When ε1-Cu₃Ge (No. 59) (biaxial ε∥ = +3%, (010) plane) is calculated with DFT-r2SCAN, the longest distance from Ge to its first shell of neighbours is 2.701 Å and the strain normal to the (010) plane is -2.955 %.
We ran DFT (LDA) on Cs₂AgBiCl₆ double perovskite (No. 225) and found that its calculated band gap is 1.4 eV. When it is measured, the optical gap is 2.5 eV (from a Tauc plot for an indirect gap, at an unstated temperature, by diffuse reflectance, on a single crystal).
We ran DFT-HSE06 on AuAg3 (I4/mmm) and found that its volume is 18 Å³/atom.
We ran AM05 on Ca₂NCl (No. 166) and found that its volume is 19 Å³/atom.
When Sr4OSe3 (P4/mmm) is calculated with GW (G₀W₀@HSE06), the calculated band gap is 3.6 eV.
We ran DFT-r2SCAN on ordered Cd₀.₂Hg₀.₈Se₀.₈Te₀.₂ (No. 44) and found that its density is 7.372 g/cm³, its mean distance to the nearest neighbour is 2.693 Å, its lattice constant a is 4.437 Å, its lattice constant b is 4.438 Å, its lattice constant c is 31.07 Å and its mean distance from the Hg site to its 4 nearest neighbours is 2.702 Å.
We ran PET-OMAD-S (machine-learned potential) on ordered Sc₀.₅In₀.₅N (No. 166) (biaxial ε∥ = +1.5%, (0001) plane) and found that its volume is 12 Å³/atom.
When C (R-3m) (+1.2% shear strain between [1-100] and [0001]) is calculated with r2SCAN+rVV10 (remark: doubtful: the cell may not be fully relaxed), the energy relative to the unstrained cell is -0.026 meV/atom and the shear stress is -0.044 GPa.
We ran DFT-HSE06 on In₂Ga₄AlP₇ (No. 44) and found that its calculated band gap is 2.1 eV.
We ran TM on BaMgPO4F (C2/c) and found that its calculated band gap is 5.1 eV.
We ran r2SCAN0 on YInS₂ (No. 166) (fixed YInSe₂ cell) and found that its calculated smallest direct gap is 3.743 eV.
When Ca₂LaNbO₆ (No. 146) (external pressure of 4 GPa) is calculated with CHGNet 0.3.0 (machine-learned potential), the volume is 14 Å³/atom.
We ran DFT-HSE06 on Na₂Pb₂S₃ (No. 12) (ε_[001] = -0.75%, uniaxial) and found that its calculated band gap is 1.9 eV.
When HfO₂ (No. 137) (+2.4% (100) biaxial strain, out-of-plane dimension fixed) is calculated with DFT-PBEsol, the energy relative to the unstrained cell is 15.29 meV/atom and the mean in-plane stress, positive in tension is 8.628 GPa.
We ran DFT-HSE06 on ordered Sr₀.₅Ca₁.₅Zn₃Ga (No. 160) and found that its volume is 21 Å³/atom.
We ran DFT-r2SCAN on PbCdSSe (No. 156) (remark: doubtful) and found that its mean electron effective mass is 0.24 m_e.